Simulation summary

According to PET-OMat-S (machine-learned potential), Al substituting for Ga (site 3 of 3) in Mg2ScGa3O8 (Cm) (1 in 6) has a substitution energy of -2.99 eV.

According to r²SCAN, neutral Sn on the Si site (Sn$_\text{Si}$) (site 1 of 3) in trigonal SnSi$_3$C$_4$ (P3m1) (relative to the pure elements, supercell of 32 atoms) (remark: doubtful: it includes the strain energy of another functional's geometry) has an E$_{form}$ of 2.61 eV.

At the PET-OMat-S (machine-learned potential) level, hexagonal RhCo (P6$_3$/mmc) shows a formation energy per atom of 0.06 eV per atom.

At the r²SCAN level, the (11-20) face of trigonal GaAl$_2$As$_2$P (P3m1) (7.9 Å thick film) shows a surface energy σ of 0.84 J/m².

According to PBEsol+D3, Zn substituting for Li in LiGaSe2 (I-42d) (1 in 8) has a calculated widest band gap in the vicinity of the Fermi level of 1.780 eV and a calculated energy separation between the highest filled and lowest empty states of 0.000 eV. Experiment gives undoped LiGaSe2 (I-42d) a band gap of 3.4 eV (powder, optical band gap).

According to PBEsol, tetragonal Co$_3$Ni (P4/mmm) has a total magnetic moment per atom of 1.36 Bohr magnetons per atom.

According to vdW-DF-cx, a sheet of Sc2Te3 (R-3m) (1 layer) has a m$_e$* of 0.47 m_0.

At the r²SCAN level, trigonal ZrSiC$_2$ (P3m1) (remark: doubtful: it includes the strain energy of another functional's geometry) shows a formation energy per atom of -0.17 eV per atom.

According to PBE, the (010) face of orthorhombic CdZn$_2$Se$_3$ (Imm2) (6.2 Å thick film) has a surface energy σ of 0.32 J/m².

According to vdW-DF-cx, the (001) face of rutile HfO$_2$ (19.4 Å thick film) has an E$_{vac}$ − E$_{CBM}$ of 2.35 eV. In experiments on HfO2 (phase not stated), the electron affinity is 2.5 eV.

According to LDA, the (100) face of monoclinic Mg$_5$CdO$_6$ (C2/m) (9.2 Å thick film) has an E$_{vac}$ − E$_{CBM}$ of 3.91 eV.

According to r²SCAN, the (11-20) face of rhombohedral RbYS$_2$ (R-3m) (6.1 Å thick film) has an E$_{vac}$ − E$_{CBM}$ of 2.09 eV.